Calculated properties

According to GLLB-SC, Ge$_2$Sb$_2$S$_5$ (P-3m1) has a theoretical energy gap of 0.77 eV. At the HSE06@PBE level, a sheet of AgP$_2$BiSe$_6$ (R-3) (3 monolayers) shows a theoretical energy gap of 2.11 eV. Experimentally, bulk AgP2BiSe6 (R-3) has a band gap of 1.44 eV (single crystal, optical transmission).